Compound & Space group & Case & Method & Remark & Result & experimental value \\
\hline
CsPbI3 & Pm-3m & - & PET-OMAD-S (machine-learned potential) & - & volume 48.7 Å3/atom & CsPbI3 (Pnma): volume = 44.39 Å³/atom (293 K, diffraction) \\
Mo4SSe7 & Cm & ε_biax = +0.8% in the (100) plane & GFN1-xTB (tight binding) & doubtful: it relaxed to a cell whose proportions differ from the given one's by over 8% & m_e* 0.98 m₀ & - \\
CuMgPI & P4/mmm & - & PBE+D3 & - & volume 21.0 Å3/atom & - \\
BiTaI & P3m1 & - & rev-vdW-DF2 & - & calculated bandgap 0.00 eV & - \\
HfSTe & - & isolated sheet, ε_biax = +2.25% in plane & PBEsol & - & energy difference ΔE with respect to the unstrained lattice 9.058 meV/atom; average in-plane stress (tensile positive) 1.936 N/m & - \\
InN & - & - & RPBE & - & volume 16.3 Å3/atom & volume = 15.39 Å³/atom (diffraction) \\
SnK4P2 & R-3m & - & PET-OMat-S (machine-learned potential) & - & ΔE_f -0.17 eV per atom & - \\
Ca2ZrSnO6 & Fm-3m & - & B3LYP & - & calculated bandgap 5.80 eV & - \\